DFT results

crystal; symmetry; case; method; remark; result; measured
Nb3Mo3N4; P4mm; -; DFT (PBEsol); -; formation energy from the elements -0.92 eV per atom; -
CsI3; Pnma; (010) surface, 10.2 Å film; DFT (PBEsol); -; electron affinity 3.81 eV; -
Te7Se5; P1, No. 1; -; PBE+D3(BJ); -; "frequency of the highest optical mode at Γ in the computed cell 180.1 cm^-1; ΔE_mix vs. P3121 Te and P3121 Se 2.441 meV per atom"; -
Al2TaNbO8; Cm; -; HSE06@PBE; -; computed band-gap energy 5.02 eV; -
Mg3Sc; -; (111)-oriented film, about 8 Å thick, with Pt for the outermost Mg; r2SCAN meta-GGA; -; electron work function 3.62 eV; -
In5GaSe6; Cm, No. 8; -; PBE+D3(BJ); -; hole effective mass (harmonic mean over directions) 0.114 m0; -
MnP-type PdGe; Pnma; (010) surface, 7.1 Å film; DFT-LDA; doubtful: it includes the strain energy of another functional's geometry; surface energy 1.43 J/m2; -
B20 CoSi; P213; neutral O interstitial, 32-atom cell; DFT (PBEsol); -; maximum host-atom displacement 0.189 Å; -
AlBSb2; P3m1, No. 156; tellurium atom occupying an antimony lattice site (next to 1 Al and 3 B), 1 in 18; DFT (PBEsol); -; N(E) within ~0.4 eV of EF 0.173 states/eV per atom; -
Ni2GeSi(010); P2_1/m, No. 11; 3.4 Å film; DFT (PBEsol); doubtful; N(E) within ~0.2 eV of EF 0.322 states/eV per atom; -
stishovite (SiO2); -; -; HSE06@PBE; -; "computed largest Eg near the Fermi energy 7.150 eV; computed energy gap between occupied and unoccupied states 7.150 eV"; optical gap = 8.75 eV (single crystal, 290 K, optical absorption threshold)
GeSiO4; Cmmm; (100) surface, 12.3 Å film; r2SCAN meta-GGA; -; valence band maximum below the vacuum level 8.42 eV; -
MoSeTe; P-6m2, No. 187; neutral interstitial molybdenum, 24-atom cell; rev-vdW-DF2; -; maximum host-atom displacement 1.109 Å; -
Li4NH(110); I4_1/a, No. 88; 6.8 Å film; r2SCAN meta-GGA; -; valence band maximum below the vacuum level 3.42 eV; -
RbNaH2O2; Pm, No. 6; nitrogen atom occupying an oxygen lattice site (6-fold site), 1 in 12; r2SCAN meta-GGA; -; "net spin magnetisation per cell 1 μ_B; largest single-site spin moment (m_max) 0.618 μ_B"; -
PtAl; -; (110) film, about 13 Å thick, with Ge for the outermost Al; DFT (PBEsol); -; electron work function 4.62 eV; -